First-principles data

HISS gives AsGa3N3Sb [Cm] a calculated VBM–CBM gap of 1.17 eV.

HSE06 gives CaGeO2S [P4mm] a calculated VBM–CBM gap of 1.13 eV.

r²SCAN gives Cd2MgSe2Te [Cmc2_1] (lattice fixed to that of MgZn2Se2Te) a calculated VBM–CBM gap of 1.46 eV.

r²SCAN predicts that Pb2SeTe [P4/nmm] has a calculated VBM–CBM gap of 0.70 eV. Experiment gives PbSe0.5Te0.5 (alloy, Fm-3m) a band gap of 0.3 eV (300 K, optical gap).

r²SCAN gives BaCa2LaPt [P4/mmm] a calculated VBM–CBM gap of 0.00 eV.

r²SCAN gives Al5C3N [P6_3mc] (-0.5% strain applied along the [11-20] axis) a calculated VBM–CBM gap of 1.10 eV. As measured, unstrained Al5C3N (alloy, P63/mmc) has a band gap of 2.2 eV.

HSE06 predicts that Ca4S4SeSr2Te [C2] has a calculated VBM–CBM gap of 2.87 eV.

LDA gives zinc-blende BeS [F-43m] a calculated VBM–CBM gap of 2.93 eV. When it is measured, the band gap is 5.5 eV.

PBEsol gives Al2CrZn [I-4m2] (lattice fixed to that of WZnAl2) a calculated VBM–CBM gap of 0.00 eV.

r²SCAN gives Ca4Cl5F3 [Pm] a calculated VBM–CBM gap of 5.45 eV.

LAK predicts that Se3Ti2 [R-3c] (biaxial ε∥ = +1%, (0001) plane) has a calculated VBM–CBM gap of 0.00 eV.

PBEsol predicts that BaIrO6Rh [P312] (+1% strain applied along the [0001] axis) has a calculated VBM–CBM gap of 0.00 eV.